First-principles data

HSE06 predicts that Ni2Mn3O8 in C2/m has a calculated band gap of 3.0 eV. r²SCAN gives LuNi2RhB2 in Imma a calculated band gap of 0.0 eV. HSE06 predicts that alpha-zinc metaphosphate has a calculated band gap of 7.1 eV. HSE06 gives potassium copper sulfide (KCu3S2) in P63/mmc, no. 194 a calculated band gap of 2.4 eV. When KCu3S2 (C2/m) is measured, the band gap is 1.46 eV (powder, UV-vis absorption). r²SCAN gives intermetallic HfNi4Pt in F-43m, no. 216 a calculated band gap of 0.0 eV. HSE06 gives lithium scandium titanium oxide (LiScTiO4) in Pmc21, no. 26 a calculated band gap of 4.3 eV. HSEsol predicts that Cs3SbO3 in P213 has a calculated band gap of 4.2 eV. r2SCAN+U predicts that barium yttrium iron oxide (BaYFe4O8) in P1, no. 1 has a calculated band gap of 1.2 eV. HSE06 predicts that Al2B2MgO7 in R-3c, no. 167 has a calculated band gap of 6.8 eV. r²SCAN gives CGaMo2 MAX phase a calculated band gap of 0.0 eV. When it is measured, the band gap is 0 eV (MAX phase, a metal, no gap). r²SCAN gives intermetallic Rh3Hg4Tl2 in I4/mcm, no. 140 a calculated band gap of 0.0 eV. r²SCAN predicts that intermetallic MgZr2OsCu2 in P-3m1, no. 164 has a calculated band gap of 0.0 eV. DD-RSH-CAM with spin-orbit coupling predicts that thallium indium chloride (TlInCl2) in P-1, no. 2 has a calculated band gap of 2.0 eV. r2SCAN+U predicts that lanthanum dititanate in I4/mmm, no. 139 has a calculated band gap of 2.9 eV. Experimentally, La2Ti2O7 (monoclinic perovskite, P21) has a band gap of 3.8 eV. HSE06 gives α-lithium gallate in R-3m, no. 166 a calculated band gap of 6.0 eV. Experimentally, LiGaO2 (orthorhombic, Pna21) has a band gap of 5.6 eV. r²SCAN gives Ru2ZrIn in Fm-3m a calculated band gap of 0.0 eV. HSE06 gives Lu2O5Se2Ti2 in Cmmm, no. 65 a calculated band gap of 1.4 eV. r2SCAN+rVV10 gives intermetallic TiMnBe in Cmcm, no. 63 a calculated band gap of 0.0 eV. r2SCAN0 gives calcium hexafluorosilicate in R-3m, no. 166 a calculated band gap of 11.6 eV. r²SCAN gives CrHO2Sr in Ama2, no. 40 a calculated band gap of 2.1 eV. DD-r2SCANH with spin-orbit coupling gives potassium thorium chloride (K2ThCl6) in I4/m, no. 87 a calculated band gap of 8.5 eV. HSE06 predicts that magnesium cadmium antimonide (Mg5CdSb4) in P3m1, no. 156 has a calculated band gap of 0.3 eV. HSE06 gives low-temperature orthorhombic sodium cyanide in Pmmn, no. 59 a calculated band gap of 6.9 eV. HSE06 gives Hf2NNbO5 in Pc, no. 7 a calculated band gap of 4.0 eV.